First-principles data

Task: estimate the rVV10 result for an ultrathin sheet of orthorhombic MoWS4 (space group Pmma) (2 layers thick).
Answer: calculated band gap 1.15 eV
When MoWS4 (alloy, P63/mmc) is measured, the optical gap is 1.87 eV (1 layer, reflectance contrast at room temperature).

Q: What does HSE06 give for a sheet of Bi2Te3 (space group R-3m) (2 layers)?
A: The calculated band gap is 0.87 eV.
Experimentally, Bi2Te3 (R-3m) has a band gap of 0.1 eV (film, 2 layers, Scanning tunnelling spectroscopy).

Task: estimate the HSE06@PBE result for monoclinic SnSSe (space group C2/m).
Answer: calculated band gap 1.38 eV
As measured, SnSSe (alloy, P-3m1) has a band gap of 1.59 eV (nanostructure, diffuse reflectance).

Q: What does PBEsol give for the D022 Ni3Cr (1 0 0) surface (3.5 Å thick film) (remark: not the ground state)?
A: The calculated band gap is 0.00 eV.

Q: What does LDA give for ZrAsBr (space group P3m1)?
A: The calculated band gap is 1.26 eV.

Task: estimate the HSE06 result for rhombohedral Zn4Hg3CdSe8 (space group R3m).
Answer: calculated band gap 0.85 eV

Task: estimate the PBEsol result for the trigonal CdMgTe2 (11-20) surface (space group P3m1) (4.6 Å thick film).
Answer: calculated band gap 2.61 eV

Task: estimate the r2SCAN result for Mg2ZnSi3N6 (space group Cm).
Answer: calculated band gap 1.81 eV

Task: estimate the r2SCAN+rVV10 result for the cubic Nb3Ta (1 1 0) surface (space group Fm-3m) (9.4 Å thick film).
Answer: calculated band gap 0.00 eV

Q: What does PBE0@PBE give for rutile tin dioxide?
A: The calculated band gap is 3.55 eV.
As measured, it has a band gap of 3.7 eV (rutile, 0 K).

Q: What does GW (G₀W₀@PBE) give for monoclinic Sn3Si2GeC6 (space group Cm)?
A: The calculated band gap is 1.55 eV.

Q: What does PBE give for the ilmenite-type lithium niobate (0001) surface (space group R-3) (4.7 Å thick film)?
A: The calculated band gap is 4.08 eV.
When bulk LiNbO3 (R3c) is measured, the optical gap is 3.85 eV (optical absorption).

Q: What does rVV10 give for an ultrathin sheet of rhombohedral GeSb2SeTe3 (space group R3m) (2 layers thick)?
A: The calculated band gap is 0.00 eV.

Task: estimate the vdW-DF-cx result for orthorhombic lead chromate (PbCrO4) (space group Cmmm).
Answer: calculated band gap 0.00 eV
Measurements on PbCrO4 (monazite, monoclinic P21/n, P21/c) find a band gap of 2.3 eV (optical absorption).

Task: estimate the PBEsol result for orthorhombic Pt2CoSi6 (space group Immm).
Answer: calculated band gap 0.00 eV

Q: What does r2SCAN give for the (001) surface of Ag (space group Fm-3m) (4.0 Å film)?
A: The calculated band gap is 0.00 eV.
As measured, bulk Ag (Fm-3m) has a band gap of 0 eV (a metal, no gap).